First-principles data

trigonal Al5 Ga1 P6 in P31m, no. 157 was studied in HSE06@PBE, where its calculated width of the largest electronic gap close to EF equals 2.575 eV and its calculated occupied-unoccupied gap equals 2.575 eV.

Neutral sulfur on the tellurium site (S_Te) (site 1 of 6) in triclinic Cd5 S1 Te6 Zn2 in P1, no. 1 (28-atom supercell) was studied in r2SCAN meta-GGA, where its calculated width of the largest electronic gap close to EF equals 1.087 eV and its calculated occupied-unoccupied gap equals 1.087 eV.

A chlorine dopant on a fluorine site (Cl_F) in rutile-type NiF2 (1-in-16 replacement) was studied in DD-RSH-CAM, where its calculated width of the largest electronic gap close to EF equals 7.849 eV, its calculated occupied-unoccupied gap equals 7.849 eV, its net spin magnetisation per cell equals 0.000 μB and its largest atomic spin magnetic moment equals 1.882 μB. As measured, undoped NiF2 (P42/mnm) has a band gap of 9.0 eV.

Within HSE06 hybrid DFT, neutral chromium on the titanium site (Cr_Ti) in orthorhombic Cr2 O4 Ti1 in Fddd, no. 70 (28-atom supercell) is found to have a calculated width of the largest electronic gap close to EF of 2.611 eV, a calculated occupied-unoccupied gap of 2.611 eV, a net spin magnetisation per cell of 2 μB and a largest atomic spin magnetic moment of 3.171 μB.

A zinc dopant on an indium site (Zn_In) (site 3 of 3) in monoclinic As2 In5 P3 in C2, no. 5 (1-in-20 replacement) was studied in DFT (PBEsol), where its calculated width of the largest electronic gap close to EF equals 0.246 eV and its calculated occupied-unoccupied gap equals 0.000 eV. Measurements on As2 In5 P3 (alloy, F-43m) find a band gap of 0.93 eV (film, 4 K, photoluminescence).

Within HSE06+D3(BJ), a phosphorus dopant on a nickel site (P_Ni) in O1-NiO2 in P-3m1, no. 164 (1-in-9 replacement) is found to have a calculated width of the largest electronic gap close to EF of 2.237 eV and a calculated occupied-unoccupied gap of 0.000 eV.

A neutral aluminum interstitial (Al_i) in orthorhombic Al5 Ga2 P7 in Imm2, no. 44 (28-atom supercell) was studied in optB86b-vdW, where its calculated width of the largest electronic gap close to EF equals 0.775 eV and its calculated occupied-unoccupied gap equals 0.000 eV.

Neutral gallium on the arsenic site (Ga_As) (site 1 of 2) in tetragonal As3 Ga4 Sb1 in I-42m, no. 121 (40-atom supercell) was studied in HSE06 hybrid DFT, where its calculated width of the largest electronic gap close to EF equals 0.615 eV and its calculated occupied-unoccupied gap equals 0.000 eV. In the lab, GaAs0.75Sb0.25 (alloy, F-43m) shows a band gap of 1.08 eV (film, 300 K, photoemission).

A neutral boron vacancy defect (v_B) (site 1 of 2) in trigonal Al3 B2 In1 P6 in P3m1, no. 156 (36-atom supercell) was studied in DFT (PBEsol) (remark: doubtful: the moment doesn't fit the electron count, so bands are partly filled on this k-mesh), where its calculated width of the largest electronic gap close to EF equals 0.486 eV and its calculated occupied-unoccupied gap equals 0.000 eV.

An arsenic dopant on an oxygen site (As_O) (site 3 of 4) in monoclinic Bi2 Ge1 O5 in Cm, no. 8 (1-in-20 replacement) was studied in HSE06 hybrid DFT (remark: doubtful), where its calculated width of the largest electronic gap close to EF equals 1.018 eV. Experiment gives Bi2 Ge1 O5 (orthorhombic, Cmc21) an optical gap of 3.35 eV (powder, nanostructure, from absorption edge near 370 nm, nanosheet microflowers, UV-vis diffuse reflectance).

Within DD-RSH-CAM, an antimony dopant on a phosphorus site (Sb_P) (next to 3 B) in rhombohedral Al2 As1 B3 P4 in R3m, no. 160 (1-in-16 replacement) is found to have a calculated width of the largest electronic gap close to EF of 1.235 eV and a calculated occupied-unoccupied gap of 1.235 eV.

Within MS1, a neutral manganese vacancy defect (v_Mn) (site 2 of 2) in tetragonal Mn1 Na2 Se4 Si1 in P-4, no. 81 (32-atom supercell) is found to have a calculated width of the largest electronic gap close to EF of 1.500 eV and a calculated occupied-unoccupied gap of 0.425 eV.